DFT results

| crystal | space group | system | functional | theoretical band gap [eV] | experiment |
|---|---|---|---|---|---|
| trigonal Ba₈Ti₃Nb₄O₂₄ (barium titanium niobium oxide) | P3m1 | - | r2SCANh | 3.36 | - |
| ternary skutterudite Ge3Ir2S3 | R-3 | - | evGW0 | 1.58 | - |
| triclinic KBiCu₂S₃ (potassium bismuth copper sulfide) | P1̄ | - | HSE06 hybrid DFT | 1.40 | - |
| hexagonal Mg-Mn-Sn compound MgMn₆Sn₆ | P6/mmm | - | r2SCAN meta-GGA | 0.00 | - |
| B1 hafnium(IV) carbide | - | - | r2SCAN meta-GGA | 0.00 | - |
| LaYO2 | R-3m | - | r2SCAN meta-GGA | 0.00 | - |
| monoclinic La₂MgPdO₆ (lanthanum magnesium palladium oxide) | P2₁/c | - | DD-r2SCANH with spin-orbit coupling | 3.76 | - |
| orthorhombic LiGe₂N₃ | Cmc2₁ | - | optB86b-vdW | 2.82 | band gap = 4.16 eV |
| tetragonal ordered ZnSn₀.₅Si₀.₅P₂ | I4̄ | - | DD-r2SCANH with spin-orbit coupling | 2.03 | - |
| NaBiO2 | C2/c | - | HSE06 hybrid DFT | 1.88 | - |
| triclinic Hf₃SnO₈ (hafnium tin oxide) | P1 | spin-paired calculation | r2SCAN meta-GGA | 4.27 | - |
| Zn4(P2S6)3 | C2/m | - | HSE06 hybrid DFT | 2.77 | - |
| triclinic Ga₂Si₂O₇ | P1̄ | - | HSE06 hybrid DFT | 5.75 | - |
| tetragonal cuprous aluminum tetrabromide | P4̄2c | - | r2SCAN meta-GGA | 2.69 | optical gap = 4.39 eV (powder, diffuse reflectance onset) |
| ScAlN2 | Pna21 | - | HSE06 hybrid DFT | 4.30 | - |
| rhombohedral ordered Ba₀.₈Sr₀.₂HfO₃ | R3̄m | - | G0W0 with spin-orbit coupling | 5.72 | - |